We ran rVV10 on Hf2PtS4Se2 (P3m1, #156) and found that its theoretical electronic band gap is 0.39 eV.
When CdHg3SSeTe2 (Cm) is calculated with DFT (r2SCAN), the lowest optical phonon frequency at Γ (imaginary shown as negative) is 15.67 cm-1.
When WAlO4 (Cmmm, #65) is calculated with r2SCAN-L, the density of states within about 0.2 eV of the Fermi energy is 0.170 states/eV per atom.
We ran DFT-LDA on NbRh2Al3 (P4/mmm, #123) and found that its density of states within about 0.2 eV of the Fermi energy is 0.398 states/eV per atom.
When Si3CN4 (Pm, #6) is calculated with r2SCAN+D3(BJ), the average ε_∞ is 5.178 and the n_∞ (orientational average) is 2.275.
We ran HSEsol on MgScTa (I4mm, #107) and found that its theoretical electronic band gap is 0.00 eV.
We ran BEEF-vdW on Cd6ZnS7 (R3m, #160) (remark: doubtful: it includes the strain energy of another functional's geometry) and found that its enthalpy of formation is -0.69 eV/atom.
We ran DFT (PBEsol) on Ni2CuIn4 (I4/mmm, #139) and found that its bulk modulus is 106 GPa.
When delta-Sb2Te (-0.8% uniaxial strain parallel to [1-100]) is calculated with r2SCAN+D3(BJ), the length of lattice vector a is 4.285 angstrom, the unit-cell edge length c is 17.84 angstrom, the mass density is 6.486 g/cm3, the nearest-neighbor distance averaged over all atoms is 2.972 angstrom, the distance from tellurium to the closest atom in its first coordination shell is 2.994 angstrom and the maximum first-shell Te–neighbour separation r_max is 3.164 angstrom. As measured, unstrained Sb2Te (P-3m1) has a = 4.272, c = 17.633 Å.
We ran EAM (force field) on ZrNi5 (Cmmm, #65) (+1.6% uniaxial strain parallel to [010]) and found that its mean atomic volume is 12.1 A^3/atom.
We ran PBEsol on HSE06 bands + SOC on Al2BP3 (I-4m2, #119) (+2.25% shear deformation between [110] and [001]) and found that its mean mobility of electrons over crystal directions at 300 K is 483.8 cm²/Vs and its μ_h (300 K, directional average) is 300.3 cm²/Vs.
When LiZrIrGe (F-43m, #216) is calculated with WC, the enthalpy of formation is -0.78 eV/atom.
We ran DFT (PBEsol) on InAl4N5 (I-4, #82) (remark: without LO-TO splitting) and found that its highest phonon wavenumber at q = 0 (without LO–TO splitting) is 700 cm-1.
When AlPS3Se (P1, #1) is calculated with r2SCAN+rVV10, the mean atomic volume is 23.1 A^3/atom.
When Nb5Al (Cmmm, #65) is calculated with hybrid DFT (HSE06), the density of states within about 0.2 eV of the Fermi energy is 0.747 states/eV per atom.
When Ba2CdBiAs (Cmc2_1, #36) is calculated with hybrid DFT (HSE06), the enthalpy of formation is -1.02 eV/atom.
We ran hybrid DFT (HSE06) on BaLaAgS3 (Cmcm, #63) (+1.5% uniaxial strain parallel to [001]) and found that its maximum first-shell S–neighbour separation r_max is 3.138 angstrom and its mean transverse strain ε_trans is -0.327 %.
We ran DFT (PBEsol) on La5YAu4Zn2 (I4mm) and found that its mean atomic volume is 24.9 A^3/atom.
When PdPt2Al3 (P4/mmm, #123) is calculated with WC, the enthalpy of formation is -0.91 eV/atom.
When Cu2Ga2Te3S (C2, #5) is calculated with DFT (PBEsol), the hole effective mass m_h* harmonically averaged over directions is 0.180 m0, the polycrystalline shear modulus in the Voigt-Reuss-Hill approximation is 28.74 GPa, the VRH Young's modulus is 74.71 GPa, the maximum zone-centre phonon frequency ω_max of the modelled cell is 303.6 cm-1, the E_mix (ref. CuGaS2 and CuGaTe2, both I-42d) is 25.50 meV atom⁻¹ and the Hill-averaged Poisson ratio is 0.300.
We ran DFT (r2SCAN) on Ag2CdSiSe2Te2 (C2, #5) and found that its theoretical minimum vertical band gap is 0.792 eV.
When Cd2ZnS3 (Imm2, #44) is calculated with PET-OMAD-S (machine-learned potential), the enthalpy of formation is -0.69 eV/atom.
When Sr2ScAlO6 (Fm-3m) is calculated with DFT (PBEsol), the Hill-averaged Poisson ratio is 0.307, the polycrystalline longitudinal sound velocity is 7.048 km s⁻¹, the transverse acoustic velocity v_T in polycrystalline form is 3.717 km s⁻¹ and the θ_D^el is 538.8 K.
When MgRuIrSn (F-43m) is calculated with DFT (PBEsol), the mean atomic volume is 15.4 A^3/atom.
When MgIn2SnO6 (R3) (+1% uniaxial strain along [1-100]) is calculated with DFT (r2SCAN) (remark: without LO-TO splitting), the highest phonon wavenumber at q = 0 (without LO–TO splitting) is 632 cm-1.
When Ca2Co2BSi (Immm, #71) (biaxially strained by -3% in the (100) plane) is calculated with hybrid DFT (HSE06), the mean atomic volume is 16.9 A^3/atom.
We ran DFT (PBEsol) on Li2CdSiSe4 (I-42m, #121) and found that its stiffness matrix element C13 is 28.88 GPa, its stiffness matrix element C33 is 44.23 GPa, its stiffness matrix element C44 is 15.27 GPa, its Hill-averaged Poisson ratio is 0.330, its polycrystalline longitudinal sound velocity is 3.714 km s⁻¹ and its transverse acoustic velocity v_T in polycrystalline form is 1.872 km s⁻¹.
When Li3Cu (Pmm2) is calculated with DFT-LDA, the density of states within about 0.2 eV of the Fermi energy is 0.398 states/eV per atom, the mean Fermi speed is 6.891 10⁵ m/s, the Drude plasma energy ħω_p averaged over directions is 6.406 eV and the direction-averaged ρλ is 9.529 10⁻¹⁶ Ω m².
When Pd3Mg (I4/mmm) is calculated with DFT (PBEsol), the mean atomic volume is 15.0 A^3/atom.
We ran DFT (PBEsol) on SrRuRhP2 (I-4m2) and found that its stiffness matrix element C33 is 93.96 GPa, its stiffness matrix element C44 is 26.46 GPa, its Drude plasma energy ħω_p averaged over directions is 3.765 eV, its ω_p (basal plane) is 4.016 eV, its c-axis Drude plasma frequency is 3.206 eV and its direction-averaged ρλ is 18.49 10⁻¹⁶ Ω m².
We ran SG4 on CuPdIn (C2/m, #12) and found that its mean atomic volume is 15.4 A^3/atom.
We ran rVV10 on V4I3Br5 (Cm, #8) (remark: not the ground state) and found that its theoretical electronic band gap is 1.09 eV.